Benchmark for SrSn (Cmcm)

Density. Calculations give 4.99 g/cm³ with r2SCAN+rVV10, 4.85 g/cm³ with DFT (PBE), 4.91 g/cm³ with DFT (r2SCAN) and 5.087 g/cm³ with DFT (PBEsol). Experiment gives 5.02 g/cm³ (CrB type, X-ray diffraction).

Volume. Calculations give 33.81 Å³/atom with SG4, 32.39 Å³/atom with DFT-LDA, 34.88 Å³/atom with DFT (r2SCAN), 34.97 Å³/atom with MACE-MPA-0 (machine-learned potential), 33.64 Å³/atom with DFT (PBEsol), 35.31 Å³/atom with DFT (PBE), 34.33 Å³/atom with r2SCAN+rVV10, 36.25 Å³/atom with LAK, 33.53 Å³/atom with PET-OMAD-S (machine-learned potential), 33.99 Å³/atom with AM05, 34.91 Å³/atom with hybrid DFT (HSE06) and 34.25 Å³/atom with r2SCAN+D3(BJ). In the lab it is 33.92 Å³/atom (diffraction) and 34.25 Å³/atom (diffraction).